Simulation summary

According to r2SCAN+rVV10, TlPb2Se2F (P3m1, no. 156) has an energy of formation of -1.05 eV per atom.
In experiments on Ti2O3 (R-3c), the volume is 10.53 Å³/atom (diffraction). At the r2SCAN+rVV10 level, titanium(III) oxide (Immm, no. 71) shows a volume of 10.4 Å³ per atom.
At the HSE06 level, MgZnNF (Imma, no. 74) shows a theoretical least direct gap of 2.49 eV, a density of 4.64 g/cm³ and an energy above competing phases of 118 meV/atom.
At the r2SCAN+U level, Li2MnBr4 (Cmmm, no. 65) shows a net moment of 0.00 μB per atom.
According to r2SCAN+rVV10, smirnite (Bi2O2(TeO3)) has an energy of formation of -1.33 eV per atom.
At the r2SCAN level, SrPb(TeO3)2 (P1, no. 1) shows an electronic permittivity by r2SCAN of 3.98.
According to r2SCAN, NbP3O10 (P21/c, no. 14) has a volume of 14.9 Å³ per atom.
At the r2SCAN level, Dion–Jacobson layered perovskite CsBa2Nb3O10 shows an electronic permittivity of 4.40, a lowest optical vibration of 44 cm⁻¹ and a highest vibration at Γ, with the longitudinal shift of 951 cm⁻¹.
According to DD-r2SCANH with spin-orbit coupling, K2GeCl4F2 (C2/m) has an excess of the least direct gap over the band gap by DD-r2SCANH of 0.00 eV.
According to r2SCAN, from the optical spectrum, LiCaAl (Imma) has a plasma energy of the free electrons of 4.46 eV.
In the lab, Ba2Cd2As3 (C2/m) shows a volume of 28.50 Å³/atom (170 K, diffraction). According to r2SCAN+rVV10, Ba2Cd2As3 (C2/m, no. 12) has a volume of 28.6 Å³ per atom.
According to r2SCAN+rVV10, AgCl (Pm-3m) has a net moment of 0.00 μB per atom.
At the PBEsol, from the optical spectrum level, NiHgIn4 (Cmmm, no. 65) (wavelength: 633, thickness: 10) shows a plasma energy of the free electrons of 3.98 eV.
According to the Hubbard-I limit (on PBEsol, with multiplets scaled to measurement), BaNdO(BO3) (P-6m2, no. 187) has a f ion's valence in the Hubbard-I limit of 3 and an energy to bring an electron from the filled bands into the f shell, in the Hubbard-I limit of 5.0 eV.
According to a learned potential, on a structure that the potential relaxed and DFT didn't, Li6NiZn2Si3 (P63/mcm, no. 193) has a volume by a learned potential, on a structure that it relaxed and DFT didn't of 15.15 Å³ per atom, a formation energy by a learned potential, on a structure that it relaxed and DFT didn't of -0.253 eV per atom and an energy above rivals by a learned potential, on a structure that it relaxed and DFT didn't of 66 meV per atom.
At the HSE06 level, Rb2GeSe3 (C2/m, no. 12) shows a theoretical least direct gap of 2.57 eV.
According to r2SCAN+rVV10, NbS2Br2 (P-1, no. 2) has a volume of 24.5 Å³ per atom.
According to r2SCAN, CuZn5 (Cmmm) has a density of 8.00 g/cm³, an energy above competing phases of 51 meV/atom, a cohesive energy of 1.88 eV/atom and a states at Fermi level of 0.29 per eV per atom.
At the r2SCAN+D4, averaged at 300 K level, tungsten trioxide (I4mm, no. 107) shows a mean hole mass of 1.57 mₑ.
According to r2SCAN+rVV10, Tl3HgBr5 (I4/mcm) has a net moment of 0.00 μB per atom.
At the r2SCAN level, CaNiPdP2 (I-4m2) shows a resistivity at 300 K of a square wire 8 nm wide in r2SCAN of 21.1 μΩ cm.
According to r2SCAN+D4, SbNF8 (P1, no. 1) has a density of 3.34 g/cm³.
According to r2SCAN+rVV10, CaZn2P2 (P-3m1, no. 164) has a lowest optical vibration at Γ of 93 cm⁻¹ and a highest vibration at Γ, with the longitudinal shift of 347 cm⁻¹.
At the r2SCAN+rVV10 level, MgIrCuSn (F-43m, no. 216) shows a net moment of 0.00 μB per atom.